Experimentally, LaGa2 (P6/mmm) has a volume of 23.71 Å³/atom (diffraction). Calculations on hexagonal LaGa2 in P6/mmm with optB88-vdW yield an atomic volume of 23.9 Å³/atom.
In experiments on In2Si2O7 (C2/m), the volume is 11.89 Å³/atom (300 K, diffraction). With r²SCAN0+SOC, we obtain for In2Si2O7 in Fd-3m an atomic volume of 9.3 Å³/atom.
Calculations on Cs4In4PoTe3 in I4mm with DFT-PBEsol yield an atomic volume of 42.0 Å³/atom.
Calculations on trigonal Pt2AgGa2 in P-3m1 with DFT-PBEsol yield an atomic volume of 16.9 Å³/atom.
Calculations on monoclinic BiGaO3 in Cm with DFT (LDA) yield an atomic volume of 12.7 Å³/atom.
With DFT-r2SCAN, we obtain for L12 Ni3Co in Pm-3m (+1.6% biaxial strain in the (001) plane) (remark: doubtful: the cells may be in different spin or electronic states, so their differences needn't come from the stated change) an atomic volume of 10.7 Å³/atom.
Calculations on cubic ScZrGe4 in F-43m with DFT-r2SCAN yield an atomic volume of 18.5 Å³/atom.
Calculations on rhombohedral ordered In0.8Al0.2P0.2Sb0.8 in R3m with HSEsol yield an atomic volume of 31.0 Å³/atom.
With DFT-HSE06, we obtain for BaYAgS2Se in Cmcm an atomic volume of 25.7 Å³/atom.
Calculations on monoclinic Zn2Sn2BiP2As in C2 with DFT (LDA) yield an atomic volume of 24.7 Å³/atom.
Calculations on HfIrCu in Cmcm (+1.6% biaxial strain in the (010) plane) with DFT-r2SCAN yield an atomic volume of 16.3 Å³/atom.
Calculations on AgRhS2 in P-3m1 with r²SCAN+D3(BJ)-ATM yield an atomic volume of 17.0 Å³/atom.
Calculations on tetragonal ordered K0.5Na0.5CdBi in P4mm with PET-MAD-S 1.6 (machine-learned potential) yield an atomic volume of 31.4 Å³/atom.
With DFT-r2SCAN, we obtain for trigonal Al3BN3P in P3m1 an atomic volume of 10.9 Å³/atom.
Calculations on monoclinic RbSnH2 in C2 with DFT-HSE06 yield an atomic volume of 30.1 Å³/atom.
With PBEsol+D3(BJ), we obtain for rhombohedral GeSbTe3 in R-3 an atomic volume of 29.9 Å³/atom.
With AM05, we obtain for rhombohedral TaS in R-3m an atomic volume of 15.1 Å³/atom.
With r²SCAN+SOC, we obtain for triclinic ZnTlAlSeTe3 in P1 an atomic volume of 31.3 Å³/atom.
Calculations on monoclinic Ba2Ag5BiSe5S in Cm with r²SCAN+rVV10 yield an atomic volume of 25.3 Å³/atom.
Calculations on orthorhombic SrAg2GeS4 in I222 with DFT-PBEsol yield an atomic volume of 21.7 Å³/atom.
With DFT-r2SCAN, we obtain for tetragonal LuRu2B2 in I4/mmm an atomic volume of 14.3 Å³/atom.
With DFT-r2SCAN, we obtain for tetragonal WMnAl in I4mm an atomic volume of 13.4 Å³/atom.
Calculations on Pb2Ge3C in Cm with r²SCAN+SOC yield an atomic volume of 23.9 Å³/atom.
Calculations on NaIBr2 in P63/mmc with DFT-PBEsol yield an atomic volume of 37.1 Å³/atom.
Calculations on tetragonal ordered MgCd1.5Zn0.5Sc in P-4m2 with DFT-r2SCAN yield an atomic volume of 20.1 Å³/atom.
Calculations on tetragonal ordered Ir2PdIn0.5Ga2.5 in I4/mmm with DFT-PBEsol yield an atomic volume of 14.5 Å³/atom.
With HSEsol, we obtain for Pd3In in Pm-3m (-0.8% uniaxial strain along [110]) an atomic volume of 15.5 Å³/atom.
With HSE12s, we obtain for tetragonal RuWO4 in I4_1md an atomic volume of 10.7 Å³/atom.
With DFT-HSE06, we obtain for orthorhombic Hf5Mo in Cmmm an atomic volume of 21.4 Å³/atom.
With r²SCAN+D4, we obtain for Hg4S3Te in Pmn21 an atomic volume of 27.9 Å³/atom.
With SevenNet-l3i5 (machine-learned potential), we obtain for monoclinic BaAg2SiTe3Se in Cm an atomic volume of 31.6 Å³/atom.
Calculations on cubic W3Te in Pm-3n with r²SCAN-L yield an atomic volume of 17.1 Å³/atom.